1. AlScBa [I4/mmm, no. 139]: DFT (PBEsol) heat of formation -0.13 eV per atom
2. VRuHfSi2 [I-4m2, no. 119]: DFT-LDA (remark: doubtful) heat of formation -0.56 eV per atom
3. CrTiAg2S4 [P2/m, no. 10]: DFT (r2SCAN) (remark: doubtful) heat of formation -0.90 eV per atom
4. GaNiTi2 [P4/mmm, no. 123]: DFT-LDA heat of formation -0.47 eV per atom
5. Tl2Al2SeTe3 [P3m1]: rMS-RPBEl (remark: doubtful: it includes the strain energy of another functional's geometry) heat of formation -0.24 eV per atom
6. In2Ni [P4/mmm, no. 123]: MS1 heat of formation -0.12 eV per atom
7. AlTi2TaB [P4/mmm, no. 123]: MS-B86bl heat of formation -0.29 eV per atom
8. Cu3Mg2P [R-3m, no. 166]: MACE-MPA-0 (machine-learned potential) heat of formation -0.19 eV per atom
9. beta-NbNO: r²SCAN+D3(BJ)-ATM heat of formation -2.02 eV per atom
10. Zn3NiIr2Ti3 [P-62m, no. 189]: DFT-LDA (remark: doubtful: it includes the strain energy of another functional's geometry) heat of formation -0.53 eV per atom
11. BeAg2SiTe4 [I-4]: DFT-LDA (remark: doubtful: it includes the strain energy of another functional's geometry) heat of formation -0.09 eV per atom
12. AlGa2AuAs4 [I-42m, no. 121]: DFT (r2SCAN) heat of formation -0.24 eV per atom
13. Pd2Ta3 [I4/mmm, no. 139]: BEEF-vdW heat of formation -0.27 eV per atom
14. ZnCaC2N4 [R-3m, no. 166], (2+2) SL: DFT (PBEsol) heat of formation -0.46 eV per atom
15. Nb3ZrC4 [Pm-3m, no. 221]: DFT-LDA heat of formation -0.70 eV per atom
16. PtRh2W3 [P3m1, no. 156]: DFT (PBEsol) heat of formation -0.01 eV per atom
17. VNbB4 [Pmmm, no. 47], (1+1) SL: DFT (PBEsol) heat of formation -0.76 eV per atom
18. Al3IrCa [I4mm, no. 107]: DFT (PBEsol) heat of formation -0.50 eV per atom
19. NbHfSi2C4 [P3m1, no. 156]: rMS-RPBEl heat of formation -0.02 eV per atom
20. SnBaN2 [P4/nmm, no. 129]: MS1 heat of formation -0.24 eV per atom
21. SnCuCl6 [R-3, no. 148]: SevenNet-l3i5 (machine-learned potential) heat of formation -0.72 eV per atom
22. TaWV2P4 [Fmm2]: r²SCAN+SOC heat of formation -0.80 eV per atom
23. GaTi2 [Cmcm, no. 63]: PET-MAD-S 1.6 (machine-learned potential) heat of formation -0.39 eV per atom [experiment: GaTi2 (P63/mmc): formation enthalpy = -117 kJ/mol (give or take 0.015, by high-temperature direct synthesis calorimetry)]
24. Hf2Ge [I4/mcm, no. 140]: DFT (PBEsol) heat of formation -0.72 eV per atom